Simulation summary

Within PET-OMat-S (machine-learned potential), ZrNbMo2Si4 [Pmmm] is found to have an atomic volume of 15.8 Å³/atom.

CaAg5 [P6/mmm, No. 191] (on the lattice of SrAg5) was studied in AM05, where its total density of states (TDOS) at E_F equals 0.387 states/eV per atom.

Within DFT-PBE, Ba2LiOsO6 [Fm-3m, No. 225] (+0.75% biaxial strain in the (111) plane) is found to have a density of electronic states g(E) within roughly 0.2 eV on either side of the Fermi level of 0.488 states/eV per atom, a spin polarization near E_F of 37.62 %, a highest spin magnetic moment among all atomic sites of 0.354 Bohr magnetons, an E(ε) − E(0) of 0.691 meV per atom and an average of the two in-plane principal stresses (tension taken as positive) of 1.325 GPa.

Within DFT (LDA), a sheet of ReMoTe4 is found to have a density of electronic states g(E) within roughly 0.2 eV on either side of the Fermi level of 0.356 states/eV per atom.

Within GW (G₀W₀@PBE), GaAl2P3 [P3m1, No. 156] is found to have a calculated energy gap of 2.16 eV.

Within DFT-PBEsol, Cu2Mn2AsSb [P4mm, No. 99] (+1.2% uniaxial strain along [001]) (remark: not the ground state) is found to have an atomic volume of 15.2 Å³/atom.

ScNi2Si2 [I4/mmm, No. 139] was studied in DFT-r2SCAN, where its density of electronic states g(E) within roughly 0.2 eV on either side of the Fermi level equals 0.642 states/eV per atom.

FeCoAs2 [Pmn21] (-2.4% biaxial strain in the (001) plane) was studied in DFT-PBEsol, where its lattice constant a equals 3.317 Å, its b-axis lattice constant equals 5.072 Å, its lattice parameter c equals 5.938 Å, its density equals 8.796 g cm⁻³, its nearest-neighbor distance averaged over all atoms equals 2.273 Å and its shortest Fe–neighbor distance in the first coordination shell equals 2.278 Å.

Within PBE0, Ni3TeO6 [R3] is found to have a highest spin magnetic moment among all atomic sites of 1.717 Bohr magnetons. Measurements on it find an ordered moment of 1.93 μB (for Ni, taken as equal on the three Ni sites, at 1.5 K, by neutron diffraction, on a powder).

Zn4SSeTe2 [Cm] was studied in PET-MAD-S 1.6 (machine-learned potential), where its bulk elastic modulus equals 55 GPa.

Within PBE+D3(BJ), Se [P3121] (remark: without LO-TO splitting) is found to have an ω_max(Γ) of 203 cm^-1. Experiment gives Se (P3121) a highest zone-centre phonon of 236 cm⁻¹ (chain-structured selenium, powder, Raman spectroscopy).

Within DFT-PBE, KFeTe2 [C2/c, No. 15] (+3% biaxial strain in the (010) plane) is found to have an atomic volume of 35.1 Å³/atom.

Within DFT-PBE, B3Al2Sb5 [R3m, No. 160] (at 1.5 GPa) is found to have an atomic volume of 22.4 Å³/atom.

Within DFT-PBEsol, rocksalt potassium fluoride is found to have a total (electronic + ionic) dielectric constant of 6.0. As measured, KF (Fm-3m) has a static permittivity of 5.5 (NaCl type, infrared reflectivity oscillator fit).

Within PW91, wurtzite indium mononitride [P6_3mc, No. 186] is found to have an atomic volume of 16.3 Å³/atom. In experiments on InN (P63mc), the volume is 15.39 Å³/atom (diffraction).

Within DFT-PBEsol, EuSrTi2O6 [I-42m] (-1% biaxial strain in the (100) plane) (remark: doubtful) is found to have a density of electronic states g(E) within roughly 0.2 eV on either side of the Fermi level of 0.572 states/eV per atom and a spin polarization near E_F of 68.33 %.

Te2O3Se3 [Cmm2, No. 35] (at 4 GPa) was studied in SevenNet-l3i5 (machine-learned potential), where its atomic volume equals 20.7 Å³/atom.

matlockite-type SrFBr [P4/nmm] (+5.4% shear strain between [001] and [110]) was studied in MACE-MPA-0 (machine-learned potential) (remark: doubtful: it relaxed to a cell whose proportions differ from the given one's by over 8%), where its E(ε) − E(0) equals 4.428 meV per atom and its shear component of the stress tensor equals 1.148 GPa.

Within DFT-PBE, Pb4TeSe3 [Pm-3m, No. 221] (-2.4% uniaxial strain along [111]) is found to have a lowest zone-centre optic mode frequency (negative when imaginary) of -30.03 cm^-1.

HfZr2N3 [P2/m, No. 10] (+0.75% biaxial strain in the (001) plane) was studied in DFT-PBEsol, where its density of electronic states g(E) within roughly 0.4 eV on either side of the Fermi level equals 0.326 states/eV per atom.

Sr2RuNbO6 [P4/mmm, No. 123] (+2% uniaxial strain along [110], other dimensions held) was studied in DFT-PBE (remark: doubtful), where its spin polarization near E_F equals -48.73 %.

Within DFT-PBEsol, WSiC2 [P3m1] (+4.5% shear strain between [1-100] and [0001]) is found to have a density of electronic states g(E) within roughly 0.2 eV on either side of the Fermi level of 0.322 states/eV per atom, an E(ε) − E(0) of 3.839 meV per atom and a shear component of the stress tensor of 2.445 GPa.

Mg4SnSiO8 [F-43m] (+1.5% biaxial strain in the (001) plane) was studied in DFT-PBE, where its E(ε) − E(0) equals 3.063 meV per atom and its average of the two in-plane principal stresses (tension taken as positive) equals 3.211 GPa.

Within DFT-PBE, B1 cadmium monosulfide is found to have a bulk elastic modulus of 72 GPa. When CdS (hexagonal, P63mc) is measured, the bulk modulus is 61.4 GPa (single crystal, 293 K, Reuss value from single-crystal elastic constants).